Calculated properties

Formula & Space group & Theory & V/N [Å³ per atom] & measured \\
\hline
molybdenum & #194 & MACE-MPA-0 (machine-learned potential) & 16 & Mo (Im-3m): volume 15.57 Å³/atom (diffraction) \\